Calculated properties

We ran r2SCAN+D3(BJ) on C3H9ClSi (space group P21/m) (+1% biaxial strain in the (100) plane) (remark: doubtful) and found that its harmonic average of the effective mass of holes over crystal directions is 2.130 m₀.
We ran r2SCAN on Co₂Pt₂Ni₃Al₇ intermetallic (space group #123) (+1% isotropic strain within the (001) plane) and found that its DOS within ~0.4 eV of E_F is 0.452 states/eV per atom.
We ran MACE-MPA-0 (machine-learned potential) on CoVAl (space group I4mm) and found that its cell volume per atom is 12.4 Å3/atom.
When LaMnSiN (space group P4/nmm) (spins alternating (110) planes) is calculated with r2SCAN, the DOS within ~0.4 eV of E_F is 0.324 states/eV per atom, the maximum site-projected spin moment is 2.733 μB and the energy referenced to the solution from a ferromagnetic initial guess is -56.48 meV per Mn atom.
We ran PBEsol on MnPtCoGe (space group F-43m) and found that its DOS within ~0.2 eV of E_F is 0.956 states/eV per atom, its ⟨v_F⟩ is 2.608 10⁵ m/s, its spin polarization near the Fermi level is -54.10 % and its maximum site-projected spin moment is 3.559 μB.
We ran r2SCAN on ordered Hf₂Te₂.₅S₀.₅ (space group #12) and found that its ρ_calc is 8.837 g cm⁻³, its nearest-neighbor distance averaged over all atoms is 2.694 Å, its unit cell dimension b is 3.869 Å, its c-axis lattice parameter is 7.918 Å and its angle β between the conventional lattice vectors a and c is 102.5 degrees.
When Ba₅In intermetallic (space group #123) (uniaxial [100] strain of -1%) is calculated with PET-OMat-S (machine-learned potential), the energy difference ΔE with respect to the unstrained lattice is 0.337 meV per atom and the uniaxial stress (tension positive) is -0.196 GPa.
When HgPbBaO₂Cl₂ (space group #8) is calculated with r2SCAN, the m_e* is 0.88 m₀.
When cubic CsPbCl3 (space group Pm-3m) is calculated with PBEsol, the lattice parameter a is 5.604 Å, the ρ_calc is 4.212 g cm⁻³, the nearest-neighbor distance averaged over all atoms is 3.034 Å, the minimum first-shell distance around Cs is 3.963 Å and the longest center-to-vertex distance in the Cs coordination polyhedron is 3.963 Å. Experimentally, CsPbCl3 (Pm-3m) has a = 5.605 Å (perovskite, high-temperature form, above 47 C) and a density of 4.168 g/cm³ (cubic perovskite, 323 K, X-ray).
We ran SOGGA on a two-dimensional (2D) nanosheet of ReWSeS₃ (remark: doubtful) and found that its E_vac − E_F is 4.06 eV.
When MnRh5Cu2 (space group I4/mmm) (+1.6% biaxial strain in the (100) plane) is calculated with r2SCAN, the c-axis lattice parameter is 14.89 Å, the ρ_calc is 10.79 g cm⁻³, the nearest-neighbor distance averaged over all atoms is 2.627 Å, the minimum first-shell distance around Rh is 2.618 Å, the longest center-to-vertex distance in the Rh coordination polyhedron is 2.703 Å and the strain along the (100) plane normal is -1.816 %.
We ran BLYP on PdRhLa₂B₂N₂ (space group #115) and found that its cell volume per atom is 15.1 Å3/atom.
We ran PBEsol on BiPTe (space group #62) (remark: without LO-TO splitting) and found that its highest optical phonon frequency at Γ is 331 cm-1.
When HfTi₂Cr₂N₅ (hafnium titanium chromium nitride) (space group #160) is calculated with SevenNet-l3i5 (machine-learned potential), the cell volume per atom is 9.7 Å3/atom.
We ran Stillinger-Weber (force field) on ordered Cd₀.₈₇₅Hg₀.₁₂₅Se₀.₁₂₅Te₀.₈₇₅ (space group #160) and found that its lowest zone-centre optic mode frequency (negative when imaginary) is 18.87 cm-1.
We ran PBEsol on MgZn₅Se₆ (magnesium zinc selenide) (space group #155) and found that its cell volume per atom is 22.8 Å3/atom.
When zincblende ZnSe (initialized as B3 (zinc blende)) is calculated with PBEsol, the computed band gap is 1.24 eV. Experiment gives it a band gap of 2.58 eV (298 K).
We ran B3LYP on BaGe₃O₄ (space group #190) (+2.4% isotropic strain within the (10-10) plane) and found that its computed direct band gap is 3.768 eV.
When fcc Fe (space group #225) (-1.5% [110] uniaxial strain, lateral dimensions fixed) is calculated with MS-B86bl, the net magnetization is 2.69 μB per atom. In the lab, Fe (fcc, Fm-3m) shows a saturation moment per atom of 2.5 μB (film, metastable fcc, epitaxial, high-spin, lattice constant 3.65 A).
When Ca₂LaAg₂In₇ intermetallic (space group #166) is calculated with PBEsol, the cell volume per atom is 24.3 Å3/atom.
When ordered AgGe₀.₅Si₀.₅Te₂ (space group #42) is calculated with PET-OMat-S (machine-learned potential), the polycrystalline shear modulus in the Voigt-Reuss-Hill approximation is 9.88 GPa, the Young's modulus (Voigt–Reuss–Hill average) is 26.77 GPa, the Poisson's ratio (Voigt–Reuss–Hill average) is 0.355, the isotropic aggregate V_P is 2.856 km s⁻¹, the polycrystalline shear wave velocity is 1.356 km s⁻¹ and the Debye temperature from elastic constants is 143.2 K.
When LaRuC₂ (lanthanum ruthenium carbide) (space group #76) is calculated with r2SCAN, the ρ_calc is 7.299 g cm⁻³, the nearest-neighbor distance averaged over all atoms is 1.904 Å, the lattice parameter a is 3.972 Å, the c-axis lattice parameter is 15.23 Å and the minimum Ru–neighbor distance d_min is 2.022 Å.
We ran LDA on FeS₆F₂ (space group #2) (ferromagnetic) and found that its computed band gap is 0.27 eV.
When SrRuSn₃ intermetallic (space group #107) is calculated with SCAN+rVV10 (remark: doubtful: it includes the strain energy of another functional's geometry), the ΔE_f is -0.43 eV atom⁻¹.
We ran OFR2 on URh₂Ge₂ (uranium rhodium germanide) (space group #139) and found that its DOS within ~0.4 eV of E_F is 0.876 states/eV per atom and its maximum site-projected spin moment is 2.273 μB.
When Pb₂BeCd₃Se₆ (lead beryllium cadmium selenide) (space group #156) is calculated with r2SCAN, the ΔE_f is -0.58 eV atom⁻¹.
We ran PBEsol on Hf3TiP4 (space group P-6m2) (P-6m2 order with 50% unlike pairs) and found that its DOS within ~0.4 eV of E_F is 0.301 states/eV per atom and its energy per atom referenced to the P3m1 atomic arrangement is -0.130 meV per atom.
We ran rev-vdW-DF2 on SbGaCl₆ (space group #5) and found that its cell volume per atom is 26.3 Å3/atom. As measured, SbGaCl6 (P21/c) has a volume of 29.48 Å³/atom (diffraction).
We ran PBEsol on AgAu₂Pb intermetallic (space group #36) (-0.75% isotropic strain within the (100) plane) and found that its cell volume per atom is 20.0 Å3/atom.
When Hf₄MnFe₃ intermetallic (space group #123) is calculated with HSE06, the net magnetization is 0.08 μB per atom.
When Li₇Cu intermetallic (space group #69) (with the lattice vectors of Au₇Cu) is calculated with MACE-MPA-0 (machine-learned potential), the polycrystalline shear modulus in the Voigt-Reuss-Hill approximation is 6.03 GPa, the Young's modulus (Voigt–Reuss–Hill average) is 16.47 GPa, the Poisson's ratio (Voigt–Reuss–Hill average) is 0.364, the isotropic aggregate V_P is 4.607 km s⁻¹, the polycrystalline shear wave velocity is 2.127 km s⁻¹ and the Debye temperature from elastic constants is 275.1 K.
When AgBi₃O₆ (silver bismuth oxide) (space group #10) (with the lattice vectors of CuBi₃O₆) is calculated with PBEsol (remark: doubtful), the m_e* is 1.18 m₀.